Simulation summary

compound, symmetry, system, functional, remark, result, expt.
tetragonal IrPt5 intermetallic, P4/mmm, -, HSE06, -, "near-Fermi-level density of states (DOS, window half-width ≈ 0.4 eV) 1.049 states/eV per atom", -
tetragonal W3Fe5 intermetallic, P4/mmm, at 1.5 gigapascals, r2SCAN, -, "near-Fermi-level density of states (DOS, window half-width ≈ 0.2 eV) 0.517 states/eV per atom; spin polarization near EF 14.53 %; largest atomic spin magnetic moment 2.459 Bohr magnetons", -
trigonal Ni2Sn3 intermetallic, P-3m1, -, r²SCAN+rVV10, -, formation enthalpy -0.02 eV atom⁻¹, -
trigonal hafnium titanium arsenide Hf2Ti2As, P-3m1, -, HSEsol, -, K0 118 GPa, -
stannite copper cadmium germanium selenide, I-42m, -, PET-OMat-S+D3(BJ) (machine-learned potential), without LO-TO splitting, highest phonon wavenumber at q = 0 (without LO–TO splitting) 267 1/cm, "Cu2CdGeSe4 (Pmn21): highest zone-centre phonon 277 cm⁻¹ (powder, 295 K, micro-Raman)"
hexagonal RbAlPH, P63mc, -, LDA, -, theoretical E_gap 2.06 eV, -
orthorhombic lead titanate, Imma, -, PBEsol+U, -, max. Γ phonon freq. (computed cell) 755.8 1/cm, -
rhombohedral ordered LiPbP0.5Sb0.5, R3m, -, AM05, -, lowest zone-center optical phonon frequency (negative if imaginary) 22.39 1/cm, -
monoclinic ordered GeTe0.5SSe0.5, Cm, -, rVV10, -, mean S–neighbor distance (2 nearest neighbors) 2.292 Å; mean Te–neighbor distance (2 nearest neighbors) 2.621 Å, -
monoclinic MgSbO2F, P21/m, -, MS-PBEl, -, effective mass of electrons 1.15 m_e, -
tetragonal RuNiAgAl2 intermetallic, I4mm, +0.75% (001) biaxial strain, LDA (VWN), -, "near-Fermi-level density of states (DOS, window half-width ≈ 0.2 eV) 0.397 states/eV per atom", -
trigonal PbSi6C, P3m1, -, r²SCAN+SOC, -, cell volume per atom 19.3 Å3/atom, -
cubic ZnGa7 intermetallic, Fm-3m, -, HSE12, -, cell volume per atom 18.0 Å3/atom, -
MgZn5S2Te4, P3m1, -, MACE-MPA-0 (machine-learned potential), -, c44 14.95 GPa; isotropic Poisson ratio (VRH) 0.319; polycrystalline P-wave velocity 3.823 km s⁻¹; aggregate shear-wave velocity VS 1.973 km s⁻¹; θD from elastic constants 218.1 K, -
MoPd3, I4/mmm, -, r2SCAN, -, c13 182.5 GPa; c33 319.0 GPa; c44 127.5 GPa; isotropic Poisson ratio (VRH) 0.320; polycrystalline P-wave velocity 5.532 km s⁻¹; aggregate shear-wave velocity VS 2.846 km s⁻¹, -
monoclinic InPbI2Br, Cm, -, r²SCAN+rVV10+SOC, -, formation enthalpy -0.87 eV atom⁻¹, -
orthorhombic titanium zinc germanide Ti2ZnGe3, Amm2, +1% (100) biaxial strain, PBEsol, -, cell volume per atom 15.5 Å3/atom, -
orthorhombic FeMn2Pt2Ni4 intermetallic, Immm, -, MACE-MPA-0 (machine-learned potential), not the ground state, aggregate shear-wave velocity VS 2.579 km s⁻¹; θD from elastic constants 367.4 K, -
tetragonal ZrTiZn intermetallic, I4mm, -, LDA, -, cell volume per atom 17.2 Å3/atom, -
monoclinic titanium vanadium sulfide TiVS4, P2/m, -, HISS, -, largest atomic spin magnetic moment 1.071 Bohr magnetons, -
YPt2Pd, P4/mmm, -, HISS, -, theoretical E_gap 0.00 eV, -
stannite Cu2ZnGeTe4, -, +0.75% uniaxial deformation along [100], HISS, -, theoretical E_gap 0.78 eV, -
trigonal hafnium molybdenum carbide HfMoC, P31m, -, WC, -, cell volume per atom 13.8 Å3/atom, -
tetragonal sodium lithium silver iodide NaLi2AgI4, I-42m, -, PBEsol, -, K0 17 GPa, -
rhombohedral ordered PbS0.25Se0.5Te0.25, R3m, -, PBEsol, -, hole eff. mass (directional harmonic avg.) 0.576 m_e, -
rhombohedral ordered In0.8Ga0.2P0.2As0.8, R3m, "(0001) plane strained biaxially by +4.5%, remaining dimensions unchanged", r2SCAN, -, lowest zone-center optical phonon frequency (negative if imaginary) 35.82 1/cm, -
monoclinic yttrium lutetium boride Y3LuB4, Cm, +0.8% (001) biaxial strain, PBEsol, -, cell volume per atom 17.5 Å3/atom, -
tetragonal silver copper aluminum selenide AgCuAl2Se4, I-42m, -, BEEF-vdW, -, effective mass of electrons 0.12 m_e, -
orthorhombic zirconium carbide Zr3C, Immm, -, r2SCAN, -, mass density 6.137 g/cm^3; avg. NN distance rNN 2.287 Å; lattice parameter a 3.351 Å; unit cell dimension b 4.571 Å; cell parameter along the c axis 10.09 Å; mean distance between the zirconium site and the 2 closest atoms 2.288 Å, -
rhombohedral Pt3SeS5, R3, -, MS2, -, theoretical E_gap 0.65 eV, -
tetragonal barium gallium antimonide BaGa2Sb, P4mm, -, PET-OMat-S (machine-learned potential), -, c44 17.82 GPa; isotropic Poisson ratio (VRH) 0.278; polycrystalline P-wave velocity 3.132 km s⁻¹; aggregate shear-wave velocity VS 1.737 km s⁻¹; θD from elastic constants 183.4 K, -
YScAl2N4, C2/m, +1.2% biaxial strain in the (010) plane, PBEsol, -, "lowest zone-center optical phonon frequency (negative if imaginary) 175.9 1/cm; relative permittivity εr (electronic contribution, averaged over directions) 8.165; n_avg (long-wavelength limit, mean over directions) 2.857", -